Simulation summary

Calculations on rock-salt LuBi [Fm-3m] with HSE06 with spin-orbit coupling yield an Eg (HSE06+SOC) of 0.00 eV and an E_inv (HSE06, negative for inverted bands) of -0.15 eV. Calculations on Rb₂SiS₃ [No. 12] with HSE06 yield a lattice contribution to the thermal conductivity at 300 K, maximum over all directions (Boltzmann transport, HSE06) of 0.53 W/m-K. With linear response in r2SCAN, we obtain for NiNbSi [No. 62] (spin-orbit: if heavy) a λe-ph of 0.48. With r2SCAN, we obtain for NiZr₂As [No. 11] a bulk modulus K of 151 GPa. Calculations on Ir₂Ru₃Pr₈ [No. 12] with r2SCAN yield a volume of 29.2 A^3/atom. Calculations on MnAg₂GeS₄ [No. 82] with r2SCAN yield a lowest zone-centre optical mode frequency of 29 cm⁻¹. With r2SCAN, we obtain for Al₃Fe₂ [No. 139] a G of 101 GPa and an E of 239 GPa. With r2SCAN+D4, we obtain for 1T-TiTe₂ [No. 164] a majority-minus-minority spin polarisation of the current of 0.00 %, a vF (rms) of 4.10 10⁵ m/s, a ħω_p,a of 2.96 eV, a ħω_p,b of 2.96 eV, a ħω_p,c of 1.63 eV and a smallest principal value of the plasma frequency tensor of 1.63 eV. With r2SCAN, we obtain for MnLa₃LiO₇ [No. 11] a theoretical density of 6.60 g/cc, a formation energy ΔEcp relative to the most competing phases of -34 meV/atom and an E_coh per atom of 6.22 eV per atom. With HSE06+D3, we obtain for CNI [No. 160] a calculated VBM–CBM gap of 5.56 eV. With strained cells' levels (r2SCAN, without spin-orbit coupling), we obtain for Cd₃MgSe₄ [No. 215] an electron deformation potential of 3.7 eV. With r2SCAN, we obtain for the (103) surface of Al₅RuMn₄ [No. 47] a surface energy γ of 2.00 J/m². Calculations on Pb₇GeO₁₆ [No. 71] with Boltzmann equation in r2SCAN yield a fractional contribution of intermode tunnelling to κph at T = 300 K from the phonon Boltzmann equation in r2SCAN of 11.00 % and a mean fractional phonon linewidth at T = 300 K from r²SCAN Boltzmann transport calculations of 2.70 %. With Meep, on r2SCAN, we obtain for ErMn3Fe3Sn6 [P6mm] a wire grid polarizer contrast ratio at 365 nm of 31.9 dB and a wire-grid transmission for the passed polarisation at 365 nm of 65 %. With PBEsol, we obtain for Ta₄N₅ [No. 87] a bulk modulus K of 314 GPa. With r2SCAN, we obtain for CuLiGe [No. 187] a calculated VBM–CBM gap of 0.00 eV. Calculations on Sr2PdSi3 [P6/mmm] with Meep, on r2SCAN yield a wire grid polarizer contrast ratio at 248 nm of 21.5 dB and a wire-grid transmission for the passed polarisation at 248 nm of 43 %. With PBEsol, we obtain for the (110) surface of GaInTe₃ [No. 9] (remark: may be polar) a surface energy γ of 0.39 J/m². With HSE06, we obtain for Sr₂OSe [No. 59] a volume of 24.6 A^3/atom. With r2SCAN+rVV10, we obtain for the (102) surface of suredaite (SnPbS₃) a surface energy γ of 0.41 J/m². As measured, AuCs3Ge4 (Pmmn) has a volume of 35.69 Å³/atom (diffraction). Calculations on AuCs₃Ge₄ [No. 59] with r2SCAN yield a volume of 36.8 A^3/atom. With r2SCAN+rVV10, we obtain for half-Heusler RuNbSb [No. 216] a lattice contribution to the thermal conductivity at 300 K, maximized over direction (Boltzmann equation, r2SCAN functional) of 24.44 W/m-K and a relative increase in κph at T = 300 K with all elements monoisotopic (r²SCAN including dispersion forces) of 3.6 %. Calculations on ScSbTe₃ [No. 62] with DD-RSH-CAM with spin-orbit coupling yield a calculated VBM–CBM gap of 0.99 eV. Calculations on HgNO₂ [No. 14] with HSE06 yield a calculated Eg (direct) of 3.37 eV. With PBEsol, we obtain for HfSc₂N₃ [No. 71] a magnetic moment of 0.00 μ_B/atom. With r2SCAN, we obtain for the (100) surface of Zn₂Zr₄O [No. 227] a vacuum work function of 3.77 eV. With r2SCAN+rVV10, we obtain for SnAg₄Se₄ [No. 63] an enthalpy of formation of -0.18 eV per atom. With r2SCAN+rVV10, we obtain for MoCa₃O₆ [No. 14] a wavenumber of the most intense Raman band in the region above 50 cm⁻¹ of 786 cm⁻¹, a scattering efficiency S of the strongest band at Raman shifts above 50 cm⁻¹ of 489.4 10⁻⁹ per cm and steradian, a total Raman dS/dΩ (non-LO modes with ω > 50 cm⁻¹) of 1068.7 10⁻⁹ per cm and steradian, a fraction of the total integrated Raman intensity in the strongest peak of 46 % and a maximum zone-center phonon frequency without the nonanalytic correction of 786 cm⁻¹. Calculations on V₂NiO₆ [No. 14] with r2SCAN+U yield a maximum atomic magnetic moment μ_max of 1.65 Bohr magnetons, a net magnetization of 0.00 T and an energy of the lowest non-ferromagnetic order relative to the ferromagnetic state of -2 meV per magnetic atom. Calculations on V₂BaO₆ [No. 21] with r2SCAN, harmonic yield a lowest Γ-point optical phonon frequency (r2SCAN, negative if imaginary) of 4 cm⁻¹, a highest q = 0 phonon frequency from the analytic part of the r2SCAN dynamical matrix of 1001 cm⁻¹, an ω_min at cell-doubling q-points (r2SCAN, negative if imaginary) of -26 cm⁻¹, a max. imag. phonon freq. (r2SCAN, listed as negative, 0 if none) of -26 cm⁻¹ and a highest frequency in the r²SCAN phonon dispersion of 1031 cm⁻¹. Calculations on ZnY₄Se₃ [No. 139] with r2SCAN yield a theoretical density of 5.63 g/cc, a formation energy ΔEcp relative to the most competing phases of 13 meV/atom, an E_coh per atom of 4.83 eV per atom and a DOS at the Fermi level of 0.34 per eV per atom. Calculations on the (112) surface of Sc4Hf3O12 [P-1] with r2SCAN yield a surface energy γ of 1.02 J/m².